{"compound": "cubic Sr2AuP", "space_group": "Fm-3m", "method": "DFT (LDA)", "incompressibility [GPa]": 57}
{"compound": "trigonal ordered Ga0.625In0.375P", "space_group": "P3m1", "method": "DFT-PBEsol", "incompressibility [GPa]": 76}
{"compound": "orthorhombic NbCu5", "space_group": "Cmmm", "method": "MACE-MPA-0 (machine-learned potential)", "incompressibility [GPa]": 157}
{"compound": "La2NCl", "space_group": "R-3m", "method": "DFT-PBEsol", "incompressibility [GPa]": 80}
{"compound": "tetragonal SrCaLa2Pt", "space_group": "P4/mmm", "method": "MACE-MPA-0 (machine-learned potential)", "incompressibility [GPa]": 32}
{"compound": "orthorhombic TaB2", "space_group": "Pmmn", "method": "hybrid DFT (HSE06)", "incompressibility [GPa]": 264, "experiment": "TaB2 (AlB2-type hexagonal, P6/mmm): bulk modulus 336.3 GPa (powder, equation of state from high-pressure X-ray diffraction)"}
{"compound": "trigonal Hg6S2SeTe3", "space_group": "P3m1", "method": "DFT-PBEsol", "incompressibility [GPa]": 47}
{"compound": "rhombohedral TlSnBr3", "space_group": "R-3", "method": "rVV10", "incompressibility [GPa]": 14}
{"compound": "tetragonal CaNiMnGe2", "space_group": "I-4m2", "method": "DFT-PBEsol", "incompressibility [GPa]": 83}
{"compound": "hexagonal Ba2AgAuAs2", "space_group": "P-6m2", "method": "SevenNet-0 (machine-learned potential)", "incompressibility [GPa]": 45}
{"compound": "tetragonal Y5Zn", "space_group": "P4/mmm", "method": "SevenNet-0 (machine-learned potential)", "incompressibility [GPa]": 46}
{"compound": "orthorhombic ZrVNiSi3", "space_group": "Amm2", "method": "HSEsol", "incompressibility [GPa]": 161}
{"compound": "tetragonal Ga2GeSe", "space_group": "I-42d", "method": "PET-MAD-S 1.6 (machine-learned potential)", "incompressibility [GPa]": 61}
{"compound": "rhombohedral CdAlSbSe", "space_group": "R3m", "method": "PET-OMAD-S (machine-learned potential)", "incompressibility [GPa]": 50}
{"compound": "trigonal In2AlPSb2", "space_group": "P3m1", "method": "DFT-PBEsol", "incompressibility [GPa]": 52}
{"compound": "cubic ordered Sr0.25Ca0.75O", "space_group": "P-43m", "method": "MACE-MPA-0 (machine-learned potential)", "incompressibility [GPa]": 68}
{"compound": "TaVN2", "space_group": "P-6", "method": "DFT-PBEsol", "incompressibility [GPa]": 318}
{"compound": "tetragonal CaYPt2", "space_group": "P4/mmm", "method": "DFT-PBEsol", "incompressibility [GPa]": 90}
{"compound": "tetragonal Al2BP3", "space_group": "I-4m2", "method": "DFT (r2SCAN)", "incompressibility [GPa]": 107}
{"compound": "orthorhombic InGaAl3N5", "space_group": "Imm2", "method": "PET-OMat-S (machine-learned potential)", "incompressibility [GPa]": 170}
{"compound": "tetragonal YRh2Sn", "space_group": "I4/mmm", "method": "HISS", "incompressibility [GPa]": 158}
{"compound": "rhombohedral La2SbTe", "space_group": "R3m", "method": "DFT-PBEsol", "incompressibility [GPa]": 57}
{"compound": "monoclinic MgAg2GeSSe3", "space_group": "Cm", "method": "DFT-PBEsol", "incompressibility [GPa]": 56}
{"compound": "tetragonal AgIn3As2Se2", "space_group": "P-4m2", "method": "DFT-PBEsol", "incompressibility [GPa]": 55}
{"compound": "monoclinic Ru5Ge", "space_group": "P2/m", "method": "hybrid DFT (HSE06)", "incompressibility [GPa]": 289}
{"compound": "rhombohedral LiMoCl6", "space_group": "R-3", "method": "DFT-PBEsol", "incompressibility [GPa]": 18}
{"compound": "monoclinic Al8P3As4Sb", "space_group": "Pm", "method": "PET-OMat-S+D3(BJ) (machine-learned potential)", "incompressibility [GPa]": 75}
{"compound": "hexagonal Ba3B2Sn3O12", "space_group": "P-62m", "method": "DFT-PBEsol", "incompressibility [GPa]": 136}
{"compound": "tetragonal BaSrCu2S2F2", "space_group": "P4mm", "method": "PET-MAD-S 1.6 (machine-learned potential)", "incompressibility [GPa]": 68}
{"compound": "tetragonal FePd3Al4", "space_group": "P4/mmm", "method": "SevenNet-0 (machine-learned potential)", "incompressibility [GPa]": 148}
{"compound": "tetragonal Nb4C3N", "space_group": "P4/mmm", "method": "PET-MAD-S 1.6 (machine-learned potential)", "incompressibility [GPa]": 243}
{"compound": "rhombohedral YLiSTe", "space_group": "R-3m", "method": "HSE12", "incompressibility [GPa]": 50}